Task: estimate the DFT-r2SCAN result for Li2Mn2OTe2 [Cmcm].
Answer: maximum local moment m$_{max}$ 3.70 Bohr magnetons, saturation magnetization 0.00 T and energy change from FM to the most stable non-FM ordering -161 meV per magnetic atom

Q: What does DFT-r2SCAN give for UNiSi [No. 62] (nonmagnetic calculation)?
A: The formation energy is -0.4 eV per atom.

Task: estimate the DFT-r2SCAN result for CaMn$_2$O$_4$ [No. 88] (bands: r2scan).
Answer: frontier d-band width W 2.63 eV, dominant hopping parameter t for the frontier d bands 0.498 eV and frontier d-level spread 0.51 eV

Task: estimate the DFT-HSE06 result for CaMgRhH$_5$ [No. 105].
Answer: computed minimum direct energy gap 1.63 eV

Q: What does DFT-r2SCAN give for Ti6O11 [C2/m]?
A: The average volume per atom is 12 Å³/atom.
In the lab, Ti6O11 (C2/m) shows a volume of 11.48 Å³/atom (diffraction).

Q: What does DFT-r2SCAN give for Na$_4$CO$_4$ [No. 121]?
A: The formation energy is -1.6 eV per atom.

Task: estimate the r²SCANh result for CaSbO2I [Cmcm].
Answer: computed minimum direct energy gap 4.13 eV, density 5.20 g cm⁻³ and energy relative to competing phases -35 meV per atom

Task: estimate the DFT-r2SCAN result for LiGdSi [No. 189].
Answer: maximum local moment m$_{max}$ 7.13 Bohr magnetons, saturation magnetization 0.44 T, abs(P(E$_F$)) 23 % and energy change from FM to the most stable non-FM ordering -12 meV per magnetic atom

Task: estimate the DFT-r2SCAN result for cubic double perovskite Cs$_2$InSbBr$_6$.
Answer: density 4.10 g cm⁻³, energy relative to competing phases 91 meV per atom and cohesion energy 2.72 eV per atom

Task: estimate the DFT-r2SCAN result for Gd$_2$Zn$_6$Ge$_3$ [No. 189].
Answer: maximum local moment m$_{max}$ 7.11 Bohr magnetons, saturation magnetization 0.00 T, abs(P(E$_F$)) 0.0 % and energy change from FM to the most stable non-FM ordering -13 meV per magnetic atom

Q: What does DFT-HSE06 give for KMn$_4$O$_8$ [No. 12]?
A: The formation energy is -1.8 eV per atom.

Task: estimate the DFT-PBE result for Y$_2$ScP$_3$ [No. 164].
Answer: net spin moment 0.0 μB/atom

Task: estimate the DFT-PBE result for NaZnAs [No. 129].
Answer: formation energy -0.4 eV per atom

Q: What does DFT-r2SCAN give for Sr2MgWO6 [I4/m]?
A: The average volume per atom is 12 Å³/atom.

Task: estimate the DFT-r2SCAN result for Ba2Cd2I [P-6m2].
Answer: density 5.17 g cm⁻³, energy relative to competing phases -25 meV per atom and cohesion energy 2.40 eV per atom

Task: estimate the PBEsol, harmonic result for KCuSe [No. 194] (element: Cu).
Answer: minimum PBEsol ω$_{opt}$ at Γ (< 0 if imaginary) 49 cm^-1, highest Γ-point phonon frequency without LO-TO splitting (PBEsol) 201 cm^-1, lowest phonon frequency at cell-doubling q-points (PBEsol, negative if imaginary) 33 cm^-1, GGA-PBEsol frequency of the leading phonon instability (negative, 0 if absent) 0 cm^-1, maximum phonon frequency (PBEsol) 229 cm^-1 and PBEsol mean phonon frequency ⟨ω⟩ 127 cm^-1